compound  space group  case  functional  remark  E_f [eV atom⁻¹]  measured
β-cristobalite-type germanium dioxide  #122  -  DFT (r2SCAN)  -  -1.77  GeO2 (phase not stated): formation enthalpy -580 kJ/mol, or -2.004 eV/atom (298 K)
B2 RhAl  Pm-3m  -  DFT (PBE)  -  -1.07  formation enthalpy -212.7 kJ/mol (powder, direct synthesis calorimetry)
Ti3AlB  Pm-3m  -  DFT (PBE)  -  -0.40  -
antiperovskite Na3OI  -  -  MACE-MPA-0 (machine-learned potential)  -  -1.37  -
Nb2TaCN2  #156  -  DFT (PBEsol)  -  -1.00  -
half-Heusler lithium zinc nitride  -  -  DFT (PBEsol)  -  -0.36  formation enthalpy -137 kJ/mol (powder, high-temperature oxide melt drop solution calorimetry)
AlWNbC  #186  -  MACE-MPA-0 (machine-learned potential)  -  -0.30  -
Ti2InGe  P63/mmc  -  DFT (r2SCAN)  -  -0.29  -
ordered AlP0.5Sb0.5  #115  -  PET-OMAD-S (machine-learned potential)  -  -0.28  -
Li2Zn2AsP  P-4m2  2 + 2 superlattice  DFT (PBEsol)  -  -0.52  -
HfSiC2  #156  -  DFT-LDA  -  -0.05  -
antiperovskite InTi3C  -  -  PBEsol+SOC  -  -0.63  -
ordered Hf0.5Zr1.5AlC  #156  -  DFT (r2SCAN)  -  -0.78  -
VTi2CN2  #156  -  DFT (PBEsol)  -  -1.42  -
Sc4SN3  #221  -  DFT (PBE)  -  -1.69  -
Nb3WAl2C2  P3m1  -  PET-MAD-S 1.6 (machine-learned potential)  -  -0.47  -
Ti3CN2  #164  -  PET-MAD-S 1.6 (machine-learned potential)  -  -1.71  -
CuRh  #59  -  DFT (PBEsol)  -  0.08  -
Ag2InSb  #187  -  DFT (PBE)  -  0.02  -
ordered Ti0.25Zr0.75N  #139  -  DFT (PBE)  -  -1.71  -
ordered Sc0.5In0.5N  #160  -  DFT (r2SCAN)  doubtful: it includes the strain energy of another functional's geometry  -0.99  -
TiTa3C4  #139  -  PET-OMAD-S (machine-learned potential)  -  -0.80  -
InScLaN3  #107  -  DFT (r2SCAN)  doubtful: it includes the strain energy of another functional's geometry  -1.12  -
ordered HfSi0.75Ge0.25S  #121  -  PET-OMAD-S (machine-learned potential)  -  -1.24  -
AlB2N2P  #156  -  DFT (r2SCAN)  -  -0.73  -
WC-type molybdenum monocarbide  -  -  DFT (PBEsol)  -  -0.23  formation enthalpy -8.4 kJ/mol (simple hexagonal, 298 K)
ordered Hf0.5Zr0.5B  #123  -  MACE-MPA-0 (machine-learned potential)  -  -0.41  -
Nb3ZrC4  #47  -  PET-MAD-S 1.6 (machine-learned potential)  -  -0.78  -
TaNbMoC2  R3m  -  DFT (PBEsol)  -  -0.50  -
TaMo2  I4/mmm  -  DFT (PBE)  -  -0.17  -
cadmium thiogallate (CdGa2S4)  -  -  DFT-LDA  -  -0.78  -
ZrTiC2  P4/mmm  1 + 1 superlattice  PET-OMat-S (machine-learned potential)  -  -0.80  -